## RbVCl3 (P63/mmc)
r²SCAN+U results
ΔH_f: -1.9 eV per atom

## NiCoO(CN2) (Pmn2_1)
r2SCAN results
ΔH_f: -0.3 eV per atom

## lithium tungstate-IV
HSE06 results
ΔH_f: -2.3 eV per atom
experimental value: Li2WO4 (R-3): formation enthalpy -1603 kJ/mol

## ordered Se2I0.5Br0.5 (P1)
optB86b-vdW results
ΔH_f: 0.0 eV per atom

## CdGaAlTe4 (I-4)
r2SCAN results
ΔH_f: -0.5 eV per atom

## RbNa2NiF6 (P-1)
r²SCAN+U results
ΔH_f: -2.6 eV per atom

## UZrO4 (P4/mmm)
r2SCAN results
ΔH_f: -3.6 eV per atom

## layered perovskite K2MgF4
r²SCAN0 results
ΔH_f: -3.5 eV per atom

## BaMgCdP2 (P3m1)
HSE06 results
ΔH_f: -0.9 eV per atom

## ZrNI (zirconium nitride iodide) (P2_1/m)
LDA results
ΔH_f: -1.6 eV per atom

## HfCoGe (Pnma)
PBE results
ΔH_f: -0.7 eV per atom

## Ag2SiSe3 (Cmc2_1)
PBE results
ΔH_f: -0.3 eV per atom

## RbLiSb2O6 (P-31m)
HSE06 results
ΔH_f: -1.7 eV per atom

## KNiCrF6 (F-43m)
PBE results
ΔH_f: -2.4 eV per atom

## SnP2S6 (R3)
PBE results
ΔH_f: -0.3 eV per atom

## LiMgAlF6 (P312)
HSE06 results
ΔH_f: -3.6 eV per atom

## YGa3 (Pm-3m)
r2SCAN results
ΔH_f: -0.5 eV per atom

## TiPdSn (Pnma), NSP calculation
r2SCAN results
ΔH_f: -0.5 eV per atom

## K4IrO4 (C2/m)
r2SCAN results
ΔH_f: -1.4 eV per atom

## Ag3NbSe3S (R3m)
r²SCAN+rVV10 results
ΔH_f: -0.5 eV per atom

## Ba3PtPo2 (P-3m1)
r²SCAN+rVV10 results
ΔH_f: -1.4 eV per atom

## LiNbF6 (C2/m)
r2SCAN results
ΔH_f: -3.4 eV per atom

## 1T-zirconium ditelluride (P-3m1)
PBE results
ΔH_f: -0.9 eV per atom
experimental value: formation enthalpy -294.1 kJ/mol (powder, 298.15 K, fluorine combustion calorimetry)

## Cs4Ni2Co2O9 (P-3m1)
r2SCAN results
ΔH_f: -1.3 eV per atom

## KAuBr3 (C2/m)
r²SCAN+rVV10 results
ΔH_f: -0.9 eV per atom

## SrV2O6 (Cmce)
r²SCAN+rVV10 results
ΔH_f: -2.8 eV per atom

## Na5W14O44 (P-1)
r2SCAN results
ΔH_f: -2.3 eV per atom

## Ni3O4 (Imma)
r²SCAN+U+rVV10 results
ΔH_f: -1.0 eV per atom

## MnOsO4 (C2/m)
r²SCAN+U results
ΔH_f: -1.6 eV per atom

## PON (phosphorus oxynitride) (Cmmm), NSP calculation
r2SCAN results
ΔH_f: -0.9 eV per atom
experimental value: PON (alloy, I-42d): formation enthalpy -1.284 eV/atom (298 K, high-temperature solution calorimetry in sodium molybdate melt)

## LiNbO2 (Cm), no spin
r2SCAN results
ΔH_f: -2.4 eV per atom

## Cu7O6 (R-3m)
r2SCAN results
ΔH_f: -0.6 eV per atom